| Formula | Symmetry | Functional | Volume [Å³ per atom] | experiment |
|---|---|---|---|---|
| Cr$_{2}$B$_{3}$ | Cmcm, No. 63 | DFT (r2SCAN) | 8.0 | volume 8.10 Å³/atom (diffraction) |